Computed values

hexagonal Ga1 Mn1 Pt1 (P63/mmc) was studied in DFT (PBE), where its total magnetic moment per atom equals 1.10 Bohr magnetons per atom. Experiment gives it a saturation moment per atom of 1.1 μB (single crystal, 2 K, SQUID-VSM magnetometry). chalcopyrite copper indium diselenide (+2% biaxial strain in the (001) plane) was studied in SevenNet-l3i5 (machine-learned potential), where its strain energy per atom equals 3.425 meV per atom and its ⟨σ∥⟩ (tension positive) equals 1.064 GPa. Within SevenNet-l3i5 (machine-learned potential), rock-salt tin carbide (remark: without LO-TO splitting) is found to have an ω_max(Γ) of 327 1/cm. tetragonal Al2 O6 Sr1 Ti1 (P4/mmm) was studied in DFT (PBE), where its mh* (harmonic average over directions) equals 0.623 m0. orthorhombic Fe1 Ni1 Pd1 (Imm2) (-3% uniaxial strain along [010], other dimensions held) was studied in MACE-MPA-0 (machine-learned potential), where its strain energy per atom equals 7.944 meV per atom and its uniaxial stress σ (positive in tension) equals -6.463 GPa. Within PBE+D3, lithium formate monohydrate (LiCH3O3) is found to have a calculated electronic band gap of 5.29 eV. Within PET-OMAD-S (machine-learned potential), monoclinic Ge3 S4 Sn1 (Pm) (-1% uniaxial strain along [100]) is found to have a volume per atom of 20.7 Å^3/atom. hexagonal titanium phosphide (TiP) (P63/mmc) was studied in RPBE, where its volume per atom equals 15.9 Å^3/atom. Within r2SCAN meta-GGA, rhombohedral bismuth ferrite (R3c) (+3% uniaxial strain along [0001], other dimensions held) (remark: not the ground state) is found to have an average nearest-neighbor distance ⟨dNN⟩ of 2.003 Å, a minimum first-shell distance around Fe of 1.939 Å and a longest Fe bond length in the first coordination shell of 2.213 Å. Zr2TiO6 (P-3m1) was studied in SevenNet-0 (machine-learned potential), where its enthalpy of formation equals -3.15 eV atom⁻¹. Within DFT-LDA, 1T-hafnium disulfide (+0.5% biaxial strain in the (0001) plane) is found to have a minimum optical phonon frequency ω_min at the Γ point (imaginary modes negative) of 153.7 1/cm. trigonal Al1 Ga2 N3 (P3m1) was studied in DFT (PBE), where its minimum optical phonon frequency ω_min at the Γ point (imaginary modes negative) equals 121.5 1/cm. Li2CdSnS4 (Pmn21) (+3.6% biaxial strain in the (001) plane, other dimensions held) was studied in r2SCAN meta-GGA (remark: without LO-TO splitting), where its ω_max(Γ) equals 363 1/cm. Within DFT-LDA, hexagonal Nb1 S4 V1 (P-6m2) is found to have an electronic DOS in a window of about ±0.2 eV centered on the Fermi energy of 0.869 states/eV per atom, an electron spin polarization in an energy window around EF of -10.14 % and a highest spin magnetic moment among all atomic sites of 0.342 μ_B. Within rev-vdW-DF2, hexagonal Cd1 Se2 Ta1 (P-6m2) is found to have a second-order elastic constant C13 of 13.27 GPa, a second-order elastic constant C33 of 70.60 GPa, a second-order elastic constant C44 of 5.25 GPa and a Poisson's ratio (Hill) of 0.309. Within SevenNet-l3i5+D3(BJ) (machine-learned potential), rhombohedral Cd1 Mg1 O6 Sn2 (R3) (-1.5% biaxial strain in the (11-20) plane) is found to have a volume per atom of 12.1 Å^3/atom.